Simulation summary

| Formula | Space group | Case | measured | Functional | Average volume per atom [Å³/atom] |
|---|---|---|---|---|---|
| trigonal ordered Ge₀.₅Si₀.₅O₂ | #143 | P3 ordering, 50% unlike pairs | - | SevenNet-0 (machine-learned potential) | 17.1 |
| monoclinic ordered PtPdGe₀.₅Si₁.₅ | #6 | -2.25% uniaxial deformation along [010] | - | SevenNet-l3i5 (machine-learned potential) | 15.6 |
| orthorhombic Sr₂InFeSi₂ | #62 | - | - | PBE | 24.3 |
| orthorhombic ScNbSi₄ | #22 | - | - | PET-OMAD-S (machine-learned potential) | 15.1 |
| monoclinic TiSn₃S₄Se₄ | #8 | -3% uniaxial deformation along [100] | - | r2SCAN | 24.4 |
| zinc-blende GaN | - | - | GaN (P63mc): volume = 11.52 Å³/atom (diffraction) | LDA | 11.1 |
| Co2Ni2GeSi3 | Pm | +3% biaxial strain in the (001) plane | - | GFN1-xTB (tight binding) | 13.2 |
| SiC | P3m1 | at 4.5 GPa | SiC (R3m) at ambient pressure: volume = 10.34 Å³/atom (diffraction) | PBE | 10.3 |